r2SCAN meta-GGA gives ZrNbB$_{4}$ (space group Immm, #71) (remark: metallic, and in good metals electrons carry most of the heat) a κ$_{e}$ (Wiedemann–Franz, 300 K) of 92 W m⁻¹ K⁻¹, a bulk modulus divided by modulus of rigidity of 1.19, a speed of sound (longitudinal) of 9.36 km s⁻¹, a S-wave velocity V$_{S}$ of 5.89 km s⁻¹, a Debye-averaged speed of sound of 6.48 km s⁻¹, a Debye temperature of 904 K and a κ$_{L}$,min of 2.6 W m⁻¹ K⁻¹.
r2SCAN meta-GGA gives HfTiB$_{4}$ (space group P6/mmm, #191) (remark: metallic, and in good metals electrons carry most of the heat) a κ$_{e}$ (Wiedemann–Franz, 300 K) of 120 W m⁻¹ K⁻¹, a bulk modulus divided by modulus of rigidity of 0.99, a speed of sound (longitudinal) of 8.62 km s⁻¹, a S-wave velocity V$_{S}$ of 5.65 km s⁻¹, a Debye-averaged speed of sound of 6.19 km s⁻¹, a Debye temperature of 880 K and a κ$_{L}$,min of 2.5 W m⁻¹ K⁻¹.
r2SCAN meta-GGA gives L21 MgNi$_{2}$Sb (remark: metallic, and in good metals electrons carry most of the heat) a κ$_{e}$ (Wiedemann–Franz, 300 K) of 38 W m⁻¹ K⁻¹, a bulk modulus divided by modulus of rigidity of 2.79, a speed of sound (longitudinal) of 4.97 km s⁻¹, a S-wave velocity V$_{S}$ of 2.45 km s⁻¹, a Debye-averaged speed of sound of 2.75 km s⁻¹, a Debye temperature of 337 K and a κ$_{L}$,min of 0.93 W m⁻¹ K⁻¹.
r2SCAN meta-GGA predicts that LaPdZnGe$_{2}$ (space group I-4m2, #119) (remark: metallic, and in good metals electrons carry most of the heat) has a κ$_{e}$ (Wiedemann–Franz, 300 K) of 26 W m⁻¹ K⁻¹, a S-wave velocity V$_{S}$ of 2.45 km s⁻¹, a Debye-averaged speed of sound of 2.73 km s⁻¹, a Debye temperature of 303 K and a κ$_{L}$,min of 0.73 W m⁻¹ K⁻¹.
r2SCAN meta-GGA gives ScRuGa$_{3}$ (space group Pm-3m, #221) (remark: metallic, and in good metals electrons carry most of the heat) a κ$_{e}$ (Wiedemann–Franz, 300 K) of 25 W m⁻¹ K⁻¹, a bulk modulus divided by modulus of rigidity of 2.05, a speed of sound (longitudinal) of 5.41 km s⁻¹, a S-wave velocity V$_{S}$ of 2.94 km s⁻¹, a Debye-averaged speed of sound of 3.28 km s⁻¹, a Debye temperature of 388 K and a κ$_{L}$,min of 0.99 W m⁻¹ K⁻¹.
r2SCAN meta-GGA predicts that ZrNi$_{4}$Zn (space group F-43m, #216) (remark: metallic, and in good metals electrons carry most of the heat) has a κ$_{e}$ (Wiedemann–Franz, 300 K) of 22 W m⁻¹ K⁻¹, a bulk modulus divided by modulus of rigidity of 2.42, a speed of sound (longitudinal) of 5.82 km s⁻¹, a S-wave velocity V$_{S}$ of 3.01 km s⁻¹, a Debye-averaged speed of sound of 3.36 km s⁻¹, a Debye temperature of 431 K and a κ$_{L}$,min of 1.2 W m⁻¹ K⁻¹.
r2SCAN meta-GGA predicts that τ-MnAl (remark: metallic, and in good metals electrons carry most of the heat) has an electronic contribution to the thermal conductivity (WF law, PBEsol, 300 K) of 52 W m⁻¹ K⁻¹, a bulk modulus divided by modulus of rigidity of 1.17, a speed of sound (longitudinal) of 6.50 km s⁻¹, a S-wave velocity V$_{S}$ of 4.11 km s⁻¹, a Debye-averaged speed of sound of 4.52 km s⁻¹, a Debye temperature of 560 K and a κ$_{L}$,min of 1.4 W m⁻¹ K⁻¹.
r2SCAN meta-GGA gives half-Heusler MgPdSb (remark: metallic, and in good metals electrons carry most of the heat) a κ$_{e}$ (Wiedemann–Franz, 300 K) of 71 W m⁻¹ K⁻¹, a bulk modulus divided by modulus of rigidity of 2.84, a speed of sound (longitudinal) of 4.45 km s⁻¹, a S-wave velocity V$_{S}$ of 2.18 km s⁻¹, a Debye-averaged speed of sound of 2.45 km s⁻¹, a Debye temperature of 265 K and a κ$_{L}$,min of 0.65 W m⁻¹ K⁻¹. In experiments on it, the Debye temperature is 282 K (polycrystal, calorimetric, low-temperature heat capacity).